First-principles data

TaTiV2O8 in No. 8 by DFT-PBEsol => maximum atom-resolved spin moment 1.005 μB
CrI2 in No. 4, +4.5% biaxial strain in the (010) plane by r²SCAN+D3(BJ) => maximum atom-resolved spin moment 3.839 μB, strain energy per atom 20.65 meV per atom, mean in-plane normal stress in the tension-positive convention 2.084 GPa [experiment: unstrained CrI2 (Cmc21): ordered moment 2.95 μB (for Cr, 8 K, time-of-flight neutron powder diffraction)]
YFeO3 in No. 194, +4.5% biaxial strain in the (0001) plane by DFT-r2SCAN (remark: not the ground state) => maximum atom-resolved spin moment 4.088 μB, strain energy per atom 27.06 meV per atom, mean in-plane normal stress in the tension-positive convention 7.059 GPa
CoZnO2 in No. 156 by SCAN => maximum atom-resolved spin moment 2.634 μB
AgFeSbO4 in No. 95 by DFT-r2SCAN => maximum atom-resolved spin moment 3.660 μB
Pt2MnGa in Fm-3m, on the lattice of Co2MnGa by DFT-PBEsol => maximum atom-resolved spin moment 3.048 μB
CaFeOS in No. 36, at 4 GPa by DFT-PBE => maximum atom-resolved spin moment 2.890 μB
HgMnS2 in No. 8 by DFT-PBE => maximum atom-resolved spin moment 3.981 μB
Ca2OsGaO6 in Fm-3m by HSEsol (remark: not the ground state) => maximum atom-resolved spin moment 1.391 μB
AgCrS2 in No. 160 by HSE03 => maximum atom-resolved spin moment 3.109 μB [experiment: ordered moment 2.66 μB (for Cr, 1.5 K, neutron powder diffraction)]
TiCoCuNi in No. 99 by DFT-PBEsol => maximum atom-resolved spin moment 0.375 μB, intraband plasma frequency ωp (isotropic average) 2.322 eV, intraband plasma energy for polarisation parallel to the basal plane 2.438 eV, intraband plasma frequency ωp (E ∥ c) 2.070 eV, mean ρ0 × λ over crystal directions 21.27 10⁻¹⁶ Ω m², product of resistivity and electron mean free path in the ab plane 17.82 10⁻¹⁶ Ω m²
Sr2CoSbO6 in C2/m by DFT-r2SCAN => maximum atom-resolved spin moment 3.020 μB
K2NiSe2O6 in No. 166 by DFT-r2SCAN => maximum atom-resolved spin moment 1.690 μB
Sr3VO4F in No. 140 by DFT-r2SCAN => maximum atom-resolved spin moment 1.740 μB
La2ScFeO6 in No. 123, at 3 GPa by DFT-PBE (remark: doubtful) => maximum atom-resolved spin moment 2.105 μB
ScNiBi in F-43m, on the lattice of ScNiSb by DFT-PBEsol => maximum atom-resolved spin moment 0.000 μB, νH 0.276, aggregate compressional wave velocity VP 4.918 km s⁻¹, transverse elastic wave velocity in the polycrystal 2.735 km s⁻¹, θD from elastic constants 344.0 K
Li2CoCl4 in No. 65, -1.5% biaxial strain in the (001) plane by DFT-PBE => maximum atom-resolved spin moment 2.514 μB, strain energy per atom 1.698 meV per atom, mean in-plane normal stress in the tension-positive convention -0.820 GPa [experiment: Li2CoCl4 (Cmmm): ordered moment 2.19 μB (for Co, in a crystal that orders only below 7 K, at 3.5 K, by neutron diffraction, on a powder)]
Ta2VO6 in No. 113 by DFT-PBE => maximum atom-resolved spin moment 2.248 μB, total-energy difference E − E(ordered P42/mnm) 3.531 meV per atom
MnPSe3 in No. 148, at 8 GPa by LDA+SOC => maximum atom-resolved spin moment 3.778 μB [experiment: MnPSe3 (layered rhombohedral, R-3) at ambient pressure: ordered moment 4.666 μB (powder, for Mn, 15 K, neutron magnetic PDF)]
MgCoF4 in Cmmm by PBE+U => maximum atom-resolved spin moment 2.774 μB
LaCrP3 in No. 194 by DFT-PBE => maximum atom-resolved spin moment 1.440 μB
Lu4Cr3Ga16 in No. 123 by DFT-PBE => maximum atom-resolved spin moment 2.710 μB
NiMn in No. 123, -0.75% uniaxial strain along [001] by DFT-PBE => maximum atom-resolved spin moment 2.790 μB
Tl6FeO4 in No. 186 by PBE+U => maximum atom-resolved spin moment 4.160 μB